Calculated properties

hybrid DFT (HSE06) run on TiNi₁₄Sn [P4/mmm] finished: computed band gap = 0.00 eV
DFT (r2SCAN) run on Sr₂Ir₃ZnSi₄ [P-4m2] finished: permittivity at 633 nm (ε1) = -10, permittivity at 633 nm (ε2) = 11
DFT (r2SCAN) run on Np(BH₄)₃ [Fm-3c] finished: energy above hull = 0.0 meV/atom, cohesive energy = 3.49 eV/atom, density = 2.59 g/cm³, formation energy with spin-orbit coupling = -0.291 eV/atom
DFT (r2SCAN) run on Sc₂Pt₇Al₁₂ [P-6] finished: volume = 16.3 Å³/atom
DFT (r2SCAN) run on calcium metaniobate [C2/m] finished: electron density of states mass = 1.9 m_e, effective density of conduction states at 300 K = 6.4e+19 per cm³, distance to the next conduction band = 0.40 eV, hole mass = 1.8 m_e, hole density of states mass = 3.5 m_e, effective density of valence states at 300 K = 1.6e+20 per cm³
DFT (r2SCAN) run on MgNiGa6 [R-3m] finished: mean Bader basin volume (Mg) = 6.4 Å³, mean Bader basin volume (Ni) = 15.7 Å³, mean Bader basin volume (Ga) = 20.0 Å³
DFT (r2SCAN) run on Sc₂Ni [P-62m] finished: unscreened plasma energy of free electrons = 2.48 eV, least unscreened plasma energy over polarisations = 1.56 eV, lowest plasmon = 7.43 eV, sunlight absorbed by an opaque piece = 49 %, daylight through a 10 nm film = 30 %, width of hyperbolic range = 0.00 eV
DFT (r2SCAN) run on Ta₂Al₄C₅ [R-3m] finished: shear modulus = 153 GPa, Young's modulus = 374 GPa, Poisson ratio = 0.22, density = 7.13 g/cm³, hydrostatic bulk modulus = 222 GPa, universal anisotropy index = 0.04
DFT (r2SCAN) run on Na₂SrEuF₈ [I-4m2] finished: volume = 14.1 Å³/atom
DFT (r2SCAN) run on Ti₂NiP₂ [P6₃/mmc] finished: plasma frequency = 2.22 eV, rms Fermi velocity = 2.86 ×10⁵ m/s, resistivity times mean free path = 35.3 ×10⁻¹⁶ Ω m², lowest plasma frequency = 2.18 eV, highest plasma frequency = 2.31 eV, resistivity times mean free path along best axis = 35.1 ×10⁻¹⁶ Ω m²
DFT (r2SCAN) run on Na₂ZnAsH [P2₁/m] finished: volume = 18.1 Å³/atom
DFT (r2SCAN) run on Sc₅MgZr₄ [P4/mmm] finished: net magnetic moment = 0.00 μB/atom
DFT (r2SCAN) run on DyPd₂Ge₂ [I4/mmm] finished: permittivity at 633 nm (ε1) = -4.4, permittivity at 633 nm (ε2) = 10
r2SCAN+rVV10 run on lithium fluorosulfonate [C2/m] finished: volume = 12.2 Å³/atom; vs expt.: volume 13.50 Å³/atom (diffraction)
r2SCAN+rVV10 run on Sr₃Pt₂Bi₃ [Cmcm] finished: formation energy = -0.89 eV/atom
r2SCAN+rVV10 run on K₂Y₂NpS₆ [C2/m] finished: computed band gap = 1.52 eV